DFT results

MACE-MPA-0 (machine-learned potential) predicts that Lu$_{4}$AlNbO$_{10}$ in Cc has a lowest q = 0 optical phonon frequency ν$_{opt}$ (minus sign if imaginary) of 36.75 cm^-1. PET-OMat-S (machine-learned potential) predicts that CdAg$_{6}$Cl$_{8}$ in Fm-3m has a lowest q = 0 optical phonon frequency ν$_{opt}$ (minus sign if imaginary) of 32.11 cm^-1. PET-OMat-S (machine-learned potential) gives In$_{3}$GaP$_{4}$ in R3m a lowest q = 0 optical phonon frequency ν$_{opt}$ (minus sign if imaginary) of 45.33 cm^-1. PBE+D3(BJ) gives TeSe in P3221 (-0.8% biaxial strain in the (0001) plane) a lowest q = 0 optical phonon frequency ν$_{opt}$ (minus sign if imaginary) of 40.84 cm^-1. MACE-MPA-0 (machine-learned potential) gives TaNb3C4 in Pmmm a lowest q = 0 optical phonon frequency ν$_{opt}$ (minus sign if imaginary) of 104.7 cm^-1. PET-OMat-S (machine-learned potential) gives AlB2-type VB$_{2}$ in P6/mmm (ε_[1-100] = +0.8%, uniaxial) a lowest q = 0 optical phonon frequency ν$_{opt}$ (minus sign if imaginary) of 448.9 cm^-1. PBE gives beta′-TiNi$_{2}$Al a lowest q = 0 optical phonon frequency ν$_{opt}$ (minus sign if imaginary) of 116.0 cm^-1. MACE-MPA-0 (machine-learned potential) gives NiCdInZn in P4mm a lowest q = 0 optical phonon frequency ν$_{opt}$ (minus sign if imaginary) of 69.51 cm^-1. Stillinger-Weber (force field) gives Cd$_{2}$SSe in P6$_{3}$mc (constrained to the Hg$_{2}$SSe lattice) a lowest q = 0 optical phonon frequency ν$_{opt}$ (minus sign if imaginary) of 53.01 cm^-1. MACE-MPA-0+D3(BJ) (machine-learned potential) gives AlBiO$_{3}$ in R-3 (biaxial ε$_{∥}$ = +1.2%, (0001) plane) a lowest q = 0 optical phonon frequency ν$_{opt}$ (minus sign if imaginary) of 105.4 cm^-1. PBE predicts that InCuGa2O4 in P-6m2 has a lowest q = 0 optical phonon frequency ν$_{opt}$ (minus sign if imaginary) of 45.47 cm^-1. r2SCAN predicts that CSi$_{3}$O$_{8}$ in C2/m has a lowest q = 0 optical phonon frequency ν$_{opt}$ (minus sign if imaginary) of -460.4 cm^-1, an orientationally averaged electronic relative permittivity ε$_{r}$,∞ of 3.945 and a n$_{avg}$ (long-wavelength limit, mean over directions) of 1.986. Stillinger-Weber (force field) gives Hg$_{4}$S$_{3}$Se in P3m1 a lowest q = 0 optical phonon frequency ν$_{opt}$ (minus sign if imaginary) of 19.24 cm^-1. PBE+D3(BJ) predicts that WMoS$_{4}$ in P-6m2 (biaxial ε$_{∥}$ = +1%, (0001) plane) has a lowest q = 0 optical phonon frequency ν$_{opt}$ (minus sign if imaginary) of 31.89 cm^-1, an orientationally averaged electronic relative permittivity ε$_{r}$,∞ of 12.32 and a n$_{avg}$ (long-wavelength limit, mean over directions) of 3.510. SevenNet-0 (machine-learned potential) gives La3AlO6 in R-3 a lowest q = 0 optical phonon frequency ν$_{opt}$ (minus sign if imaginary) of 78.01 cm^-1. SevenNet-0 (machine-learned potential) predicts that a sheet of Mo$_{3}$S$_{4}$Se$_{2}$ (biaxial strain ε$_{∥}$ = -0.5%) has a lowest q = 0 optical phonon frequency ν$_{opt}$ (minus sign if imaginary) of 73.41 cm^-1. PET-OMat-S (machine-learned potential) gives TiTa$_{3}$Nb$_{2}$C$_{3}$ in Cm a lowest q = 0 optical phonon frequency ν$_{opt}$ (minus sign if imaginary) of 114.7 cm^-1. MACE-MPA-0+D3(BJ) (machine-learned potential) predicts that KLaHf2O6 in P4/mmm (at 1.5 GPa) has a lowest q = 0 optical phonon frequency ν$_{opt}$ (minus sign if imaginary) of -49.55 cm^-1. PET-OMAD-S (machine-learned potential) gives CsCl-type PtAl (biaxial ε$_{∥}$ = -1.5%, (001) plane) a lowest q = 0 optical phonon frequency ν$_{opt}$ (minus sign if imaginary) of 220.8 cm^-1. MACE-MPA-0 (machine-learned potential) predicts that Ti$_{4}$C$_{3}$N in Pm-3m has a lowest q = 0 optical phonon frequency ν$_{opt}$ (minus sign if imaginary) of 231.5 cm^-1. PBE+D3(BJ) gives 3R-MoS$_{2}$ (biaxial ε$_{∥}$ = -1%, (0001) plane) a lowest q = 0 optical phonon frequency ν$_{opt}$ (minus sign if imaginary) of 288.6 cm^-1 and an orientationally averaged electronic relative permittivity ε$_{r}$,∞ of 12.89. Measurements on unstrained MoS2 (P63/mmc) find an electronic permittivity of 6.2 (single crystal, along c, oscillator fit to polarized infrared reflectance). PBEsol predicts that Ga$_{2}$InP$_{2}$As in Imm2 has a lowest q = 0 optical phonon frequency ν$_{opt}$ (minus sign if imaginary) of 64.60 cm^-1. rigid-ion Morse (force field) predicts that Sn2GeSiO8 in Pm has a lowest q = 0 optical phonon frequency ν$_{opt}$ (minus sign if imaginary) of -215.5 cm^-1. LDA predicts that Rb3Sb in Fm-3m (at 2 GPa) has a lowest q = 0 optical phonon frequency ν$_{opt}$ (minus sign if imaginary) of 61.79 cm^-1. PET-MAD-S 1.6 (machine-learned potential) gives B2 CoAl in Pm-3m (ε_[001] = +2.25%, uniaxial) a lowest q = 0 optical phonon frequency ν$_{opt}$ (minus sign if imaginary) of 345.1 cm^-1. PBE+D3(BJ) gives BiPF$_{10}$ in P-1 a lowest q = 0 optical phonon frequency ν$_{opt}$ (minus sign if imaginary) of 46.32 cm^-1. r2SCAN gives ZnSnN2 in R3m (on the lattice of ZnGeN2) a lowest q = 0 optical phonon frequency ν$_{opt}$ (minus sign if imaginary) of 60.88 cm^-1. PET-OMat-S (machine-learned potential) predicts that Mn$_{2}$Ag$_{4}$GaSn in R-3m has a lowest q = 0 optical phonon frequency ν$_{opt}$ (minus sign if imaginary) of 43.43 cm^-1. MACE-MPA-0 (machine-learned potential) predicts that Co$_{2}$PtNi in Cmmm has a lowest q = 0 optical phonon frequency ν$_{opt}$ (minus sign if imaginary) of 64.32 cm^-1. MACE-MPA-0 (machine-learned potential) gives PdAuAgIn in R-3m a lowest q = 0 optical phonon frequency ν$_{opt}$ (minus sign if imaginary) of 35.57 cm^-1. PBE+D3(BJ) predicts that In$_{2}$SeS in R3m (ε_[0001] = +0.75%, uniaxial) has a lowest q = 0 optical phonon frequency ν$_{opt}$ (minus sign if imaginary) of 41.08 cm^-1. PBEsol gives TaNb3As2P2 in Pmm2 a lowest q = 0 optical phonon frequency ν$_{opt}$ (minus sign if imaginary) of 77.10 cm^-1.